DFT results

Bi2O2Se [I4/mmm], (101) surface, 7.4 Å film by DFT-PBEsol -> surface energy 0.49 J/m²
B2 ZrRu [Pm-3m] by DFT-PBEsol -> density of states within about 0.4 eV of the Fermi level 0.368 states/eV per atom
ilmenite NbNaO3(10-11) slab, t_film = 4.5 Å by DFT (r2SCAN) -> calculated smallest direct gap 4.365 eV; vs lab value: bulk NbNaO3 (Pbcm): smallest direct gap = 4.45 eV (295 K, spectroscopic ellipsometry)
cesium barium lead bromide (Cs8BaPbBr12) [R-3] by PET-OMat-S (machine-learned potential) -> elastic Debye temperature 102.6 K
Al6As3SbP2 [Cm] by HSE06@PBE -> calculated smallest direct gap 1.868 eV
hafnium zirconium nitride (HfZr2N3) [P-3m1] by DFT-PBE -> volume 12.0 Å³ per atom
alpha-AlLiO2(10-10) slab, t_film = 8.2 Å by MACE-MPA-0 (machine-learned potential) -> surface energy 3.13 J/m²
beta-Ag2Te by DFT-PBE -> lattice constant a 8.016 Å, lattice constant b 4.530 Å, lattice constant c 9.125 Å, density 8.105 g/cm³, mean distance to the nearest neighbour 2.880 Å, β of the conventional cell 121.9 °; vs lab value: a = 8.162, b = 4.467, c = 8.973 Å (monoclinic beta phase, P21/c setting, on the paper's own axes), density = 8.4 g/cm³ (hessite, calculated from X-ray cell)
ZnSiN2 [P3m1] by DFT (LDA) -> formation energy -0.98 eV per atom
Ga2In2AsSb3 [R3m], Zn_In defect (site 2 of 2), 1/8 substitution by DFT (r2SCAN) -> density of states within about 0.4 eV of the Fermi level 0.114 states/eV per atom
rubidium palladium carbide (Rb2PdC2) [P-3m1], (11-20) surface plane, t_film = 10.7 Å by DFT (LDA) (remark: doubtful: it includes the strain energy of another functional's geometry) -> surface energy 0.35 J/m²
yttrium indium nitride (YInN2) [P4/mmm] by DFT-PBEsol (remark: doubtful) -> density of states within about 0.2 eV of the Fermi level 0.026 states/eV per atom
AuK3Si3Ge [Pmn21] by DFT (r2SCAN) -> energy of mixing from K3AuGe4 and K3AuSi4 in the Pmmn structure 3.458 meV/atom
molybdenum arsenide (Mo5As4) [I4/m] by DFT (r2SCAN) (remark: doubtful: it includes the strain energy of another functional's geometry) -> formation energy -0.32 eV per atom
Bi4SeTe5 [Pm], sheet, 1 layer by PBE+D3(BJ) -> mean distance to the nearest neighbour 3.027 Å, height between the outermost atoms 7.645 Å, lattice constant a 4.304 Å, lattice constant b 7.456 Å
In2AlSb2As [P3m1] by PET-OMAD-S (machine-learned potential) -> volume 30.6 Å³ per atom
Mo2SSe3 [P2/m], two-dimensional (2D) nanosheet, 3-layer slab by LAK (remark: doubtful) -> electron affinity 3.92 eV
GeSc2SeTe3 [Imm2], (100) surface, 11.6 Å film by DFT (r2SCAN) -> electron affinity 4.15 eV
magnesium zinc oxide (Mg3Zn2O5) [C2/m], (100) surface plane, t_film = 4.3 Å by DFT (r2SCAN) -> mean distance to the nearest neighbour 1.880 Å, distance between the film's outermost nuclei 2.913 Å, shortest distance between two atoms 1.851 Å
intermetallic CoNiAl2 [P4/mmm] by DFT (r2SCAN) -> volume 11.5 Å³ per atom
mercury aluminum indium telluride (Hg2Al3InTe8) [C2] by DFT-PBEsol -> formation energy -0.32 eV per atom
Cs5ClBr4 [I4/m] by PET-OMAD-S (machine-learned potential) -> lowest optical phonon at the zone centre (negative if imaginary) 32.46 cm⁻¹
Zr3CN2(001) slab [I4/mmm], t_film = 6.9 Å by DFT-PBEsol -> surface energy 1.43 J/m²
titanium molybdenum carbide (TiMoC2) [R-3m], (11-20) surface plane, t_film = 6.1 Å by DFT (r2SCAN) -> mean distance to the nearest neighbour 2.050 Å, distance between the film's outermost nuclei 4.601 Å, shortest distance between two atoms 1.992 Å